Computed values

| formula | space group | functional | volume [Å³ per atom] | observed |
|---|---|---|---|---|
| scheelite-type PbWO4 | I41/a | PET-MAD-S 1.6 (machine-learned potential) | 15.0 | volume 14.99 Å³/atom (290 K, diffraction) |
| Sc2Al3GaN6 | Cm | PET-OMAD-S (machine-learned potential) | 9.5 | - |
| Hf₃SiO₈ | Immm, orthorhombic | GGA-PBEsol | 11.3 | - |
| Tl2ZnGeSe4 | I-42m | PET-OMAD-S (machine-learned potential) | 25.2 | - |
| Cu₈O₂SeS | F-43m, cubic | GGA-PBEsol | 16.3 | - |
| B1 magnesium oxide | - | MACE-MPA-0 (machine-learned potential) | 9.6 | volume 9.34 Å³/atom (diffraction) |
| Nb3Te4 | P63/m | MACE-MPA-0 (machine-learned potential) | 26.4 | volume 25.69 Å³/atom (diffraction) |
| SnGeSi4O12 | C2 | GGA-PBEsol | 13.6 | - |
| Hf2Zr2AuCu | C2/m | PET-MAD-S 1.6 (machine-learned potential) | 19.9 | - |
| cristobalite-like boron phosphate | - | MACE-MPA-0 (machine-learned potential) | 11.1 | volume 10.38 Å³/atom (diffraction) |
| Mg₃Al₂S₆ (magnesium aluminum sulfide) | Pnnm, orthorhombic | PET-MAD-S 1.6 (machine-learned potential) | 20.4 | - |
| Ga2AlP3 | I-4m2 | PET-OMAD-S (machine-learned potential) | 20.2 | - |
| SiSe2 | P3121 | GGA-PBEsol | 24.8 | SiSe2 (Ibam): volume 28.25 Å³/atom (diffraction) |
| Cd | I4/mmm | GGA-PBEsol | 21.4 | Cd (P63/mmc): volume 21.59 Å³/atom (diffraction) |
| Pb2GeSi | Pmm2 | PET-OMAD-S (machine-learned potential) | 30.5 | - |
| intermetallic Au₂In₄AgSn₃ | Amm2, orthorhombic | PET-OMAD-S (machine-learned potential) | 22.8 | - |